DFT results

According to HSEsol, Zn30OTe23S6 (#1) has a ΔEf of -0.6 eV/atom.
According to r2SCAN, WZr3N6 (#206) has an average volume per atom of 12 Å3/atom.
According to r2SCAN, the (0001) facet of Sn2Zr6C5 (#164) has a work function Φ of 5.1 eV.
According to r2SCAN+rVV10, Ba3AsCl3 (#221) has a ΔEf of -2.4 eV/atom.
At the r2SCAN level, Ir3CoTc6 (#11) shows a ΔEf of -0.2 eV/atom.
According to r2SCAN, the (110) facet of ReNb2 (#139) has a surface energy γ of 2.9 J/m2.
According to r2SCAN+rVV10, Ga14Se19 (C2) has a density ρ of 4.98 g/cc, a signed distance to the hull of all other phases (positive above) of 39 meV per atom and a cohesive energy of 3.49 eV/atom.
At the r2SCAN level, Ti7YN8 (#225) shows a bulk modulus B0 of 273 GPa.
At the r2SCAN+rVV10 level, the (116) surface of Al3SbP2 (I-4m2) shows a valence band maximum below the vacuum level of 5.4 eV.
According to r2SCAN, Al6Ag2AsP3S4 (#6) has an average volume per atom of 21 Å3/atom.
According to HSE06, Sc2Sr3O5Cl2 (#139) has a calculated smallest direct band-gap energy Eg,dir of 6.07 eV and a calculated Eg (with SOC) of 5.78 eV.
According to r2SCAN, KSc9Zr4O2 (P-6m2) has a ΔEf of -0.6 eV/atom.
According to r2SCAN, Al14Ca12O33 (#1) has an average volume per atom of 15 Å3/atom.
According to HSE06 with spin-orbit coupling where it matters, at 300 K, BeZnMg3Te5 (#4) (carriers: holes) has a valence-band DOS effective mass md* from HSE06 of 0.80 m_e.
According to r2SCAN, NiY2B10 (#55) has a crystal elongation from the Wulff construction of 1.02, a flatness of the minimum-surface-energy crystal shape of 1.03, a fraction of the Wulff shape covered by the predominant {hkl} family of 49 %, an average surface energy γ_avg of the Wulff particle of 1.76 J/m2, a nanoparticle formation energy (size 5 nm) of -0.423 eV/atom and a sphericity of the Wulff shape of 0.86.
According to r2SCAN, Cd5Pd2 (#72) has a density ρ of 9.61 g/cc, a signed distance to the hull of all other phases (positive above) of 36 meV per atom, a cohesive energy of 2.20 eV/atom and a DOS at EF of 0.33 per eV per atom.
According to r2SCAN, Pb5Ga6O14 (Cmc21) has a ΔEf of -1.7 eV/atom.
According to r2SCAN+rVV10, Al12SrSb6Se10 (#217) has a ΔEf of -0.7 eV/atom.
At the r2SCAN level, Al3NbTa2B12 (#191) shows a ΔEf of -0.4 eV/atom.
At the r2SCAN+rVV10 level, Ga2Se3O12 (#148) shows an energy separation to the next conduction band at the CBM of 1.91 eV, a minimum energy spacing between the highest and second-highest valence bands near the band edge of 0.00 eV, a hole effective mass in the lightest direction of 7.01 m_e, a hole effective mass in the heaviest direction of 11.25 m_e, an energy separation between the VBM and the opposite-spin valence band edge of 0.00 eV and an energy separation to the next band at the valence band maximum of 0.02 eV.
According to r2SCAN, Dy4HgS2 (Cmcm) (remark: 4f moments left out) has a net magnetization of 0.0 μB per atom.
According to r2SCAN, NiY4Te3 (#13) has an average volume per atom of 28 Å3/atom.
According to r2SCAN, CuPt-ordered GaSb0.5As0.5 has a net magnetization of 0.0 μB per atom.
According to r2SCAN, ReLiO4 (#2) has an average volume per atom of 14 Å3/atom. Experiment gives it a volume of 14.47 Å³/atom (diffraction).
According to r2SCAN, BeY2Si (#38) has a calculated energy gap of 0.0 eV.
At the r2SCAN+rVV10 level, KH2S3 (P1) shows an average volume per atom of 22 Å3/atom.
At the r2SCAN level, Nb8Rb3O12 (#107) (remark: the magnetic order is undecided) shows a largest atomic magnetic moment of 0.17 μ_B, a magnetization of 0.03 T and a magnitude of the spin polarization at the Fermi level of 2 %.
At the r2SCAN level, AlPt3LiSi5 (#44) shows a net magnetization of 0.0 μB per atom.
At the r2SCAN level, RhNi3As4Se4 (#1) shows a bulk modulus B0 of 101 GPa.
According to r2SCAN, the (0001) facet of ZnCu7Ni4 (#173) (remark: on the NiCuZn side of (0001), next to Ni) has an energy barrier for H2 dissociation from the molecularly adsorbed state (r²SCAN) of 0.10 eV and a H2 dissociation TS energy (r2SCAN) of -0.39 eV.
At the r2SCAN+U level, the (10-3) surface of ZnNi9O10 (P-1) shows a surface energy γ of 1.1 J/m2.
At the r2SCAN+rVV10 level, MgKTeCl (#14) shows an average volume per atom of 30 Å3/atom.